Compound & Symmetry & System & experiment & Functional & Result \\
\hline
TaAlCu4 & F-43m & - & - & HISS & density of electronic states g(E) within roughly 0.2 eV on either side of the Fermi level 0.657 states/eV per atom \\
ScZrBi & P4/nmm & - & - & HSE & density of electronic states g(E) within roughly 0.2 eV on either side of the Fermi level 0.647 states/eV per atom; G_Hill 36.36 GPa; Young's modulus E in the Hill approximation 95.35 GPa; elastic stiffness coefficient c11 110.1 GPa; elastic stiffness coefficient c12 69.73 GPa; elastic stiffness coefficient c13 59.48 GPa \\
MgTaAu2 & Pmmm & on the lattice of MgTaIr2 & - & MS-B86bl & density of electronic states g(E) within roughly 0.2 eV on either side of the Fermi level 0.590 states/eV per atom; average electron speed at the Fermi level 5.193 10⁵ m/s \\
AgInAu & Ima2 & - & - & HSE & density of electronic states g(E) within roughly 0.2 eV on either side of the Fermi level 0.252 states/eV per atom \\
RhSn & P6₃/mmc & - & - & LDA & density of electronic states g(E) within roughly 0.2 eV on either side of the Fermi level 0.363 states/eV per atom; average electron speed at the Fermi level 7.958 10⁵ m/s \\
MoNi2Cu & P4/mmm & - & - & WC & density of electronic states g(E) within roughly 0.2 eV on either side of the Fermi level 0.718 states/eV per atom \\
CrAg3S4 & P-43m & - & - & GGA-PBEsol & density of electronic states g(E) within roughly 0.2 eV on either side of the Fermi level 0.468 states/eV per atom; spin polarization near E_F 74.59 %; G_Hill 9.63 GPa; Young's modulus E in the Hill approximation 26.03 GPa; elastic stiffness coefficient c11 51.14 GPa; elastic stiffness coefficient c12 18.21 GPa \\
MnFe₇ & Fm-3m & - & - & r2SCAN+rVV10 & density of electronic states g(E) within roughly 0.2 eV on either side of the Fermi level 0.732 states/eV per atom; spin polarization near E_F -63.72 %; largest single-site spin moment (m_max) 3.541 μB \\
Hf₄AgCu & P4/mmm & - & - & PBEsol+SOC & density of electronic states g(E) within roughly 0.2 eV on either side of the Fermi level 0.516 states/eV per atom \\
VNb₄ & R-3m & - & - & HSE & density of electronic states g(E) within roughly 0.2 eV on either side of the Fermi level 1.259 states/eV per atom \\
NbRh3 & Pm-3m & -3% biaxial strain in the (111) plane, other dimensions held & - & r2SCAN+SOC & density of electronic states g(E) within roughly 0.2 eV on either side of the Fermi level 0.482 states/eV per atom; average electron speed at the Fermi level 5.870 10⁵ m/s; energy relative to the unstrained structure 60.84 meV/atom; mean in-plane stress (negative in compression) -24.41 GPa \\
Ti₃Cu₄ & I4/mmm & - & ordered moment = 0.17 μB (single crystal, for Ti, 5 K, single-crystal neutron diffraction) & GAM & density of electronic states g(E) within roughly 0.2 eV on either side of the Fermi level 0.569 states/eV per atom; spin polarization near E_F -4.27 %; largest single-site spin moment (m_max) 0.320 μB \\